DFT results

rhombohedral germanium telluride, (0001) in-plane biaxial strain of -1% by WC -> computed smallest direct gap 0.504 eV
LiZnPS4 (I-4), at 3 GPa by HSE06 -> computed smallest direct gap 4.094 eV
Al2PAs (P3m1) by LDA -> computed smallest direct gap 1.903 eV
Cs2PbCl6 (Fm-3m), on the lattice of Cs2PtCl6 by r2SCAN -> computed smallest direct gap 1.587 eV
CdZnS2 (P-4m2) by PBEsol -> computed smallest direct gap 1.363 eV
cadmium chloride (R-3m), under 3 GPa pressure by HSE06@PBE -> computed smallest direct gap 4.926 eV; vs observed: CdCl2 (R-3m) at ambient pressure: band gap 6.4 eV (single crystal, near-normal-incidence reflectance)
zinc-blende cadmium selenide by GW (G0W0 from PBE) -> computed smallest direct gap 1.266 eV; vs observed: band gap 1.67 eV (zincblende)
ZrPtGe (F-43m), -2% biaxial strain in the (111) plane by GW (G0W0 from PBE) -> computed smallest direct gap 2.301 eV
cubic zinc sulfide, (001) in-plane biaxial strain of +1.5% by HSE06@PBE -> computed smallest direct gap 3.255 eV; vs observed: unstrained ZnS (β, F-43m): band gap 3.54 eV (300 K)
zinc-blende GaP (F-43m), +1.5% biaxial strain in the (001) plane, other dimensions held by PBE -> computed smallest direct gap 1.584 eV; vs observed: unstrained GaP (F-43m): smallest direct gap 2.8 eV
wurtzite zinc oxide, under 12 GPa pressure by B3LYP -> computed smallest direct gap 3.066 eV; vs observed: ZnO (wurtzite, P63mc) at ambient pressure: band gap 3.37 eV
half-Heusler LiCdP (F-43m) by GW (G0W0 from PBE) -> computed smallest direct gap 1.230 eV; vs observed: band gap 1.3 eV (half-Heusler)
CdZnTe2 (P-4m2) by MS2 -> computed smallest direct gap 1.193 eV
InAl3As4 (P-43m) by HSE06+D3(BJ) -> computed smallest direct gap 2.189 eV
rock-salt magnesium selenide (Fm-3m) by GW (G0W0 from PBE) -> computed smallest direct gap 3.881 eV; vs observed: MgSe (zinc blende, F-43m): band gap 4.05 eV (300 K)
zinc-blende AlAs (F-43m), +0.75% uniaxial strain along [111] by GW (G0W0 from PBE) -> computed smallest direct gap 2.647 eV; vs observed: unstrained AlAs (zincblende, F-43m): smallest direct gap 3.14 eV (300 K, transmission)
rock-salt rubidium chloride by PBE+D3(BJ) -> computed smallest direct gap 4.887 eV; vs observed: band gap 8.3 eV
InGaN2 (P-4m2) by HSE06@PBE -> computed smallest direct gap 1.366 eV; vs observed: In0.5Ga0.5N (alloy, wurtzite, P63mc): band gap 1.75 eV (film, 295 K, optical absorption)
half-Heusler ScPtSb by r²SCAN0 -> computed smallest direct gap 2.269 eV
KMgH3 (Pm-3m), -1.5% uniaxial strain along [111] by HSE06 -> computed smallest direct gap 5.930 eV
2H-silicon carbide (P6_3mc), wurtzite-type initial configuration by PBE+D3(BJ) -> computed smallest direct gap 4.029 eV; vs observed: SiC (cubic, F-43m): smallest direct gap 6.0 eV (300 K)
SrAlGeH (P3m1), (0001) in-plane biaxial strain of +2% by HSE06@PBE -> computed smallest direct gap 1.745 eV
tetragonal lead titanate (P4mm), (001) in-plane biaxial strain of -3% by PBEsol (remark: doubtful) -> computed smallest direct gap 2.720 eV
antifluorite magnesium silicide by B3LYP -> computed smallest direct gap 3.085 eV; vs observed: smallest direct gap 2.17 eV (roughly, at 77 K, by reflectivity)
iridium trifluoride (R-3c) by HSE06@PBE -> computed smallest direct gap 3.103 eV
Al2PSb (P-4m2), +1.5% uniaxial strain along [001] by LDA -> computed smallest direct gap 0.533 eV
MgZn2O3 (I4/mmm), uniaxial strain ∥ [001]: -2.25%, transverse dimensions constant by PBEsol -> computed smallest direct gap 2.935 eV; vs observed: MgZn2O3 (alloy, P63mc): band gap 3.99 eV (film, optical transmission)
zinc-blende CdS (F-43m) by PBEsol -> computed smallest direct gap 0.971 eV; vs observed: band gap 2.42 eV (sphalerite, 298 K)
NaZnAs (P4/nmm), (001) in-plane biaxial strain of -2.25% by HSE06@PBE -> computed smallest direct gap 1.214 eV
BaAlGeH (P3m1) by HSE06 -> computed smallest direct gap 1.732 eV
Li3Sb (Fm-3m), -1% uniaxial strain along [111] by HSE06@PBE -> computed smallest direct gap 3.055 eV; vs observed: Li3Sb (Fm-3m): smallest direct gap 3.1 eV (film, optical)
calcium tungstate (I4_1/a) by HSE06@PBE -> computed smallest direct gap 5.861 eV